Simulation summary

We ran SOGGA on Ag4Al3 [R3, no. 146] and found that its V/N is 16 Å³/atom.
We ran HSE06+D3 on Hf2ZrPt2Se10 [Cm, no. 8] and found that its V/N is 24 Å³/atom.
We ran rev-vdW-DF2 on W2S2SeTe [Cm] and found that its V/N is 20 Å³/atom.
When Ag8In3 [C2/m, no. 12] is calculated with PET-MAD-S 1.6 (machine-learned potential), the V/N is 19 Å³/atom.
We ran DFT-PBEsol on Sc5Bi4Te [I4/m, no. 87] and found that its V/N is 26 Å³/atom.
We ran DFT-PBEsol on RuCoNiCu2Al5 [Amm2] and found that its V/N is 12 Å³/atom.
We ran DFT-HSE06 on FrAgSnF6 [P312, no. 149] and found that its V/N is 23 Å³/atom.
When TlHfS2Cl [P2_1/m, no. 11] is calculated with DFT-r2SCAN, the V/N is 27 Å³/atom.
We ran SevenNet-l3i5 (machine-learned potential) on RhCoP [P4/nmm] and found that its V/N is 12 Å³/atom.
When Nb3VO10 [Pm, no. 6] is calculated with PET-OMAD-S+D3(BJ) (machine-learned potential), the V/N is 12 Å³/atom.
We ran MACE-MPA-0 (machine-learned potential) on Mg2ZnHgSe2Te2 [Amm2, no. 38] and found that its V/N is 31 Å³/atom.
When Hf2Ti3Ge4 [P2_1/c, no. 14] is calculated with DFT-PBEsol, the V/N is 16 Å³/atom.
When Ga4Al6P2Sb3As5 [C2, no. 5] is calculated with DFT-HSE06, the V/N is 24 Å³/atom.
We ran DFT-r2SCAN on Sc2SeS [R3m, no. 160] and found that its V/N is 19 Å³/atom.
We ran SevenNet-0 (machine-learned potential) on Ti4RhAg [P4/mmm, no. 123] and found that its V/N is 17 Å³/atom.
When Pt5AgZn6 [Cmmm] is calculated with DFT-PBEsol, the V/N is 14 Å³/atom.
We ran DFT-PBEsol on VIr2Te6 [C2/m, no. 12] and found that its V/N is 24 Å³/atom.
We ran DFT-r2SCAN on FeCoNi [P4/mmm] and found that its V/N is 11 Å³/atom.
We ran PET-MAD-S 1.6 (machine-learned potential) on LiSrZnF6 [P312, no. 149] and found that its V/N is 13 Å³/atom.
In the lab, Nb3Sb (Pm-3n) shows a volume of 18.19 Å³/atom (diffraction). When A15 Nb3Sb is calculated with PET-MAD-S 1.6 (machine-learned potential), the V/N is 19 Å³/atom.
We ran DFT-r2SCAN on BaAgCuAs2 [P4/nmm, no. 129] and found that its V/N is 21 Å³/atom.
We ran EAM (force field) on Fe7Ni2 [P-3m1] and found that its V/N is 11 Å³/atom.
We ran DFT-PBEsol on CaCoB [P4/nmm, no. 129] and found that its V/N is 17 Å³/atom.
We ran HSE12 on FePd2Pt2 [Cm, no. 8] and found that its V/N is 15 Å³/atom.
We ran MACE-MPA-0 (machine-learned potential) on Mg4La4N4S3O [Cm, no. 8] and found that its V/N is 19 Å³/atom.
When Mn2Co [I4_1/amd, no. 141] is calculated with MEAM (force field) (remark: not the ground state), the V/N is 12 Å³/atom.
In experiments on BaAg2Sn2 (I4/mmm), the volume is 26.26 Å³/atom (diffraction). When BaAg2Sn2 [Fmmm, no. 69] is calculated with PET-MAD-S 1.6 (machine-learned potential), the V/N is 27 Å³/atom.
When PdIrTe3 [Cmc2_1, no. 36] is calculated with PET-OMat-S (machine-learned potential), the V/N is 24 Å³/atom.
When Fe3Ru5Co2Ni4 [Amm2] is calculated with DFT-PBEsol (remark: doubtful), the V/N is 12 Å³/atom.
When TaNbNiSi2 [Cm, no. 8] is calculated with DFT-PBEsol, the V/N is 14 Å³/atom.
When Y4N2Te3 [C2/m, no. 12] is calculated with DFT-PBEsol, the V/N is 25 Å³/atom.
We ran PET-OMat-S (machine-learned potential) on PtPd4Ni4 [I4/mmm, no. 139] and found that its V/N is 13 Å³/atom.